DFT results

[PBE+D3(BJ)] ZrTe2 in P-3m1: E_f = -0.89 eV atom⁻¹; vs expt.: formation enthalpy -294.1 kJ/mol (powder, 298.15 K, fluorine combustion calorimetry)
[SevenNet-0 (machine-learned potential)] CGe₄Si₇ in Cm: E_f = 0.16 eV atom⁻¹
[TPSS] TaMo3 in Pm-3n: E_f = 0.09 eV atom⁻¹
[PBE] ordered Sn₀.₅Ge₀.₅Se in P4/mmm: E_f = -0.31 eV atom⁻¹
[PET-OMAD-S (machine-learned potential)] Pb₂ScTaS₆ in Pmma: E_f = -0.97 eV atom⁻¹
[PBE] NiRhCo₂ in P3m1 (remark: doubtful: it includes the strain energy of another functional's geometry): E_f = 0.07 eV atom⁻¹
[r2SCAN] CdSnO₂ in P2₁/m (remark: doubtful: it includes the strain energy of another functional's geometry): E_f = -1.27 eV atom⁻¹
[PBE] Sc4Co4Zn3In in Amm2: E_f = -0.27 eV atom⁻¹
[rev-vdW-DF2] ordered ZnSe₀.₂₅Te₀.₇₅ in P4mm: E_f = -0.34 eV atom⁻¹
[MACE-MPA-0+D3(BJ) (machine-learned potential)] ordered InSe₀.₅S₀.₅ in P-1: E_f = -0.55 eV atom⁻¹
[BLYP] Pb₂ZrSnO₆ in P4mm: E_f = -2.06 eV atom⁻¹
[MACE-MPA-0 (machine-learned potential)] ordered Mo₀.₂₅W₀.₇₅ in Ama2: E_f = 0.14 eV atom⁻¹
[r²SCAN+rVV10] InGaS2 in P-6m2 (remark: doubtful: it includes the strain energy of another functional's geometry): E_f = -0.75 eV atom⁻¹
[MACE-MPA-0+D3(BJ) (machine-learned potential)] ordered Ba₀.₅Sr₀.₅TiO₃ in Fm-3m: E_f = -3.35 eV atom⁻¹
[PBE] WAl₂ in Fm-3m: E_f = 0.67 eV atom⁻¹
[PW91] Pb₂TiSnO₆ in I4mm (remark: doubtful: it includes the strain energy of another functional's geometry): E_f = -1.84 eV atom⁻¹
[PBEsol] MgCo₆Ge₆ in P6/mmm: E_f = -0.32 eV atom⁻¹
[PET-OMat-S (machine-learned potential)] ordered Ta₀.₂₅Nb₀.₇₅P in C2/m: E_f = -0.57 eV atom⁻¹
[PBE+D3(BJ)] ordered HfS₁.₅Te₀.₅ in P3m1: E_f = -1.46 eV atom⁻¹
[PBE] Pb2BiNbO6 in Amm2: E_f = -1.68 eV atom⁻¹
[RPBE+D3] CsAuO in Cmcm: E_f = -0.64 eV atom⁻¹
[PBEsol] CaSnMoO₆ in P312: E_f = -2.19 eV atom⁻¹
[PBE] K₂LiVS₄ in Fddd (remark: doubtful: it includes the strain energy of another functional's geometry): E_f = -1.19 eV atom⁻¹
[PBEsol] Ta2NbC3 in P3: E_f = -0.14 eV atom⁻¹